Task: estimate the PBEsol+SOC result for the (0001) surface of In (P63/mmc) (19.0 Å film).
Answer: work function 3.93 eV
Experiment gives In (tetragonal, I4/mmm) a work function of 4.12 eV.

Task: estimate the SCAN result for a nanosheet of PtSnNbSe2S4 (remark: doubtful).
Answer: work function 4.77 eV

Q: What does r²SCAN give for a (100) slab of ordered PbS0.5Se0.5 (P4/nmm, #129) (6.4 Å thick layer)?
A: The ionization energy is 4.54 eV.

Q: What does LDA give for P incorporated on the Se sublattice (P_Se) in ordered WS1.5Se0.5 (Pmm2, #25) (1 of 4 replaced)?
A: The computed widest gap near the Fermi level is 0.477 eV and the computed gap between filled and empty levels is 0.000 eV.

Q: What does revPBE give for As incorporated on the N sublattice (As_N) in aluminum nitride (1 of 18 replaced)?
A: The computed widest gap near the Fermi level is 2.769 eV and the computed gap between filled and empty levels is 2.769 eV.
In the lab, undoped AlN (wurtzite, P63mc) shows a band gap of 6.2 eV (300 K, direct).

Q: What does GGA-PBEsol give for a (001) slab of cubic dititanium carbide (4.3 Å thick layer) (remark: doubtful: it includes the strain energy of another functional's geometry)?
A: The surface energy is 2.09 J/m2.

Q: What does r²SCAN+rVV10 give for the (010) surface of HfTiN (Cmmm) (14.9 Å film)?
A: The density of states within about 0.2 eV of the Fermi level is 0.699 states/eV per atom.

Task: estimate the LDA result for a nanosheet of BiSb3S3Te3 (Cm, #8) (thickness of 2 layers) (remark: doubtful).
Answer: electron affinity 5.83 eV

Q: What does GLLB-SC give for Cd2PI (P3m1, #156)?
A: The computed smallest direct gap is 0.790 eV.

Task: estimate the BLYP result for a (11-20) slab of Ti4C3N (R-3m, #166) (4.5 Å thick layer).
Answer: work function 3.33 eV

Task: estimate the HSE06@PBE result for Li2TaNbO6 (R-3).
Answer: computed smallest direct gap 4.913 eV

Q: What does GGA-PBE give for Pb incorporated on the In sublattice (Pb_In) in InAu2Lu (Fm-3m, #225) (1 of 8 replaced)?
A: The substitution energy is 0.58 eV.

Task: estimate the PBE0@PBE result for a neutral S-on-Se antisite (site 3 of 4) in Mo4Se4TeS3 (Cm) (24-atom cell).
Answer: computed widest gap near the Fermi level 1.733 eV and computed gap between filled and empty levels 1.733 eV

Q: What does PBEsol+D3(BJ) give for a nanosheet of BiSbTe3 (R3m, #160) (1-layer)?
A: The ionization energy is 4.97 eV.

Task: estimate the r²SCAN+D3(BJ) result for a neutral Be interstitial (Be_i) in alpha-beryllium chloride (Ibam, #72) (supercell size: 30 atoms).
Answer: largest shift of a host atom 1.549 Å

Q: What does GGA-PBE give for a (010) slab of WNbTaC3 (Imm2, #44) (8.9 Å thick layer)?
A: The work function is 3.79 eV.

Q: What does GGA-PBEsol give for Pt3Cs2S2Se2 (Fmm2, #42)?
A: The hole mass (harmonic mean over directions) is 1.017 m_e.

Task: estimate the PET-OMat-S (machine-learned potential) result for neutral antisite S on the Se sublattice (S_Se) in ordered Hg0.25Zn0.75S0.75Se0.25 (P3m1, #156) (pure-element reservoirs, 32-atom supercell).
Answer: defect formation energy -0.19 eV

Q: What does r²SCAN give for a nanosheet of GeSb2Se4 (R3m, #160) (1-layer) (remark: doubtful)?
A: The ionization energy is 4.94 eV.

Q: What does LDA give for TaNbCo6 (P-6m2)?
A: The density of states within about 0.4 eV of the Fermi level is 1.163 states/eV per atom.

Q: What does MACE-MPA-0+D3(BJ) (machine-learned potential) give for Sr2HfSnO6 (I4/m)?
A: The lowest optical phonon at the zone centre (negative if imaginary) is -74.26 cm⁻¹.

Q: What does LDA give for Y2VPO8 (I-4m2)?
A: The mean electron mass is 1.63 m_e.

Q: What does BLYP give for Zr2Mo3WN6 (Cm) (remark: doubtful: it includes the strain energy of another functional's geometry)?
A: The energy of mixing from ZrMo2N3 and ZrW2N3 in the Cmc21 structure is -1.668 meV/atom.

Task: estimate the HSE result for a nanosheet of platinum disulfide (P-3m1, #164) (thickness of 2 layers).
Answer: computed band gap 1.38 eV
When PtS2 (1T layered, P-3m1) is measured, the band gap is 1.03 eV (few layers, film, 3.8 nm, 77 K, STS).

Q: What does SCAN give for a sheet of ZnI2 (P42/nmc) (2 layers)?
A: The computed smallest direct gap is 3.046 eV.
Experiment gives bulk ZnI2 (I41/acd) a band gap of 4.75 eV.

Q: What does HSE06@PBE give for a (110) slab of 3C-silicon carbide (F-43m, #216) (H-passivated thin film, t = 9.2 Å)?
A: The ionization energy is 5.72 eV.

Task: estimate the LDA result for Sc2InAlN4 (R-3m).
Answer: mean electron mass 0.50 m_e

Task: estimate the GGA-PBEsol result for Cs2PtH6 (Fm-3m).
Answer: volume 19.2 Å³/atom

Task: estimate the GGA-PBEsol result for a neutral N interstitial in Ti6SeS5 (P-6m2) (36-atom cell, from the pure elements).
Answer: defect formation energy 1.23 eV

Q: What does GGA-PBEsol give for ZrO2 (C2/m)?
A: The lattice constant a is 13.22 Å, the lattice constant b is 3.976 Å and the lattice constant c is 7.030 Å.

Q: What does GGA-PBE give for a neutral missing Li atom (V_Li) (site 1 of 2) in lithium orthogermanate (Cmcm, #63) (pure-element reservoirs, 36-atom supercell) (remark: doubtful: it includes the strain energy of another functional's geometry)?
A: The defect formation energy is 4.19 eV.

Q: What does GGA-PBE give for a (110) slab of ordered Zr0.5Ti0.5O2 (Pmc2_1, #26) (3.6 Å thick layer)?
A: The ionization energy is 7.37 eV.